## CuAl (space group Pm-3m, no. 221), under biaxial strain of +2.4% in the (001) plane
DFT-HSE06 results
calculated band gap: 0.00 eV
measured: unstrained CuAl (C2/m): band gap 0 eV (metallic, no gap)

## SOCl2 (space group P2_1/m, no. 11)
HSE06+D3(BJ) results
calculated band gap: 4.77 eV

## Na4BaBi2 (space group R-3m, no. 166)
DFT-HSE06 results
calculated band gap: 0.58 eV

## FrGaTe2 (space group P63/mmc)
DFT (LDA) results
calculated band gap: 0.00 eV

## NaScO2 (space group R3m, no. 160)
WC results
calculated band gap: 4.11 eV

## ZrFe4Au (space group F-43m, no. 216)
HISS results
calculated band gap: 0.00 eV

## NbWS3Se (space group P3m1, no. 156)
HSE06+D3(BJ) results
calculated band gap: 0.00 eV

## Zr2Si (space group P-62m, no. 189)
TPSS results
calculated band gap: 0.00 eV
measured: Zr2Si (tetragonal, I4/mcm): band gap 0 eV (metallic, no gap)

## CaZrBi2 (space group R-3m, no. 166), [1-100] axis strained uniaxially by +2.4%
DFT (LDA) results
calculated band gap: 0.00 eV

## Cs2AlGaF8 (space group I4/mmm, no. 139)
AK13 results
calculated band gap: 8.23 eV

## BeZnPb2P2As2 (space group P1, no. 1)
DFT-r2SCAN results
remark: doubtful: the gap is so narrow that the bands may be crossed or inverted
calculated band gap: 0.12 eV

## Ba2IrO4 (space group I4/mmm), -1.5% uniaxial strain along [110]
DFT-HSE06 results
calculated band gap: 0.00 eV
measured: Ba2IrO4 (I4/mmm): band gap 0.11 eV (film, 295 K, optical absorption edge)